First-principles data

Experimentally, MoTe2 (P63/mmc) has a volume of 24.96 Å³/atom (diffraction). MoTe2 [P21/m] was studied in rev-vdW-DF2, where its cell volume per atom equals 25.8 Å^3/atom.
Al4P2AsSb [P3m1, no. 156] was studied in r²SCAN, where its cell volume per atom equals 23.2 Å^3/atom.
Cu2HgSiTeS3 [Cm, no. 8] was studied in PET-OMAD-S (machine-learned potential), where its cell volume per atom equals 20.7 Å^3/atom.
Within PET-MAD-S 1.6 (machine-learned potential), Hf3TiZn [Cmcm, no. 63] is found to have a cell volume per atom of 19.7 Å^3/atom.
In2BiO2 [Fmmm, no. 69] was studied in LDA, where its cell volume per atom equals 18.4 Å^3/atom.
Within MACE-MPA-0 (machine-learned potential), RuCo2Ni2RhAl6 [Pmm2] is found to have a cell volume per atom of 12.4 Å^3/atom.
Within MS-PBEl, Al4Si2SeS [I-4, no. 82] is found to have a cell volume per atom of 22.9 Å^3/atom.
In experiments on LiLa2SbO6 (P21/c), the volume is 12.81 Å³/atom (diffraction). Within HSE, LiLa2SbO6 [P21/c, no. 14] is found to have a cell volume per atom of 12.9 Å^3/atom.
Within rVV10, In4Pb3GeTe4 [Pm, no. 6] is found to have a cell volume per atom of 37.9 Å^3/atom.
Rb2PdSSe [Cmc21, no. 36] was studied in PET-MAD-S 1.6 (machine-learned potential), where its cell volume per atom equals 28.8 Å^3/atom.
Hf4Ta3NbN4 [I4mm, no. 107] was studied in r2SCAN+SOC, where its cell volume per atom equals 14.1 Å^3/atom.
Within HSE, Ba2CaF6 [Immm, no. 71] is found to have a cell volume per atom of 17.7 Å^3/atom.
HfZr7S4 [Cm, no. 8] was studied in GGA-PBEsol, where its cell volume per atom equals 19.6 Å^3/atom.
Within MACE-MPA-0 (machine-learned potential), IrIn2 [I4/mcm, no. 140] is found to have a cell volume per atom of 20.7 Å^3/atom.
LaY3Au2 [P4/mmm, no. 123] was studied in GGA-PBEsol, where its cell volume per atom equals 25.9 Å^3/atom.
Within GGA-PBEsol, InNiF6 [R-3] (remark: doubtful) is found to have a cell volume per atom of 12.6 Å^3/atom.